First-principles data

Task: estimate the PBE result for rock-salt InN.
Answer: volume per atom 13.0 Å³/atom
In experiments on InN (P63mc), the volume is 15.39 Å³/atom (diffraction).

Task: estimate the PET-OMat-S (machine-learned potential) result for orthorhombic SrLaNiO4 (space group Cmcm, No. 63).
Answer: volume per atom 13.3 Å³/atom

Task: estimate the PET-MAD-S 1.6 (machine-learned potential) result for tetragonal GeBi2S2Te2 (space group I-4m2, No. 119).
Answer: volume per atom 30.0 Å³/atom

Task: estimate the r2SCAN result for wurtzite ZnO (space group P63mc, No. 186).
Answer: volume per atom 11.8 Å³/atom
As measured, it has a volume of 11.80 Å³/atom (diffraction).

Task: estimate the LDA result for rh-In2O3.
Answer: volume per atom 12.6 Å³/atom
In the lab, it shows a volume of 12.61 Å³/atom (diffraction).

Task: estimate the GFN1-xTB (tight binding) result for cubic Cu3AgBr4 (space group P-43m, No. 215) ((001) in-plane biaxial strain of +1%).
Answer: volume per atom 26.2 Å³/atom

Task: estimate the PET-OMAD-S (machine-learned potential) result for t-HfO2 ((001) in-plane biaxial strain of -1%).
Answer: volume per atom 10.7 Å³/atom
In experiments on unstrained HfO2 (P21/c), the volume is 11.53 Å³/atom (diffraction).

Q: What does MACE-MPA-0 (machine-learned potential) give for L12 Fe3Pd (space group Pm-3m) (at 3 GPa, started as P4/mmm)?
A: The volume per atom is 12.7 Å³/atom.
As measured, Fe3Pd (Pm-3m) at ambient pressure has a volume of 13.91 Å³/atom (diffraction).

Q: What does PBEsol give for PtPdGeSi (space group Pm)?
A: The volume per atom is 15.4 Å³/atom.

Q: What does PBEsol give for Al3As2Sb (space group Imm2) (+2% uniaxial strain along [010])?
A: The volume per atom is 25.1 Å³/atom.

Task: estimate the PBEsol result for rhombohedral BaAl2HfO6 (space group R32, No. 155).
Answer: volume per atom 10.8 Å³/atom

Task: estimate the r2SCAN result for monoclinic ordered Sn0.5Ge2.5N4 (space group Pm, No. 6) ((001) in-plane biaxial strain of -2.4%).
Answer: volume per atom 12.6 Å³/atom

Task: estimate the r2SCAN+D3(BJ) result for β-BiI (space group C2/m).
Answer: volume per atom 40.9 Å³/atom
In the lab, it shows a volume of 39.78 Å³/atom (diffraction).

Task: estimate the PBEsol result for orthorhombic CsCu2I3 (space group Cmcm, No. 63).
Answer: volume per atom 33.4 Å³/atom
Measurements on CsCu2I3 (Cmcm) find a volume of 35.30 Å³/atom (diffraction).

Q: What does MACE-MPA-0 (machine-learned potential) give for trigonal RuCoNiGe6 (space group P3m1, No. 156)?
A: The volume per atom is 16.1 Å³/atom.

Q: What does r2SCAN give for cubic In2S (space group Pn-3m, No. 224)?
A: The volume per atom is 44.8 Å³/atom.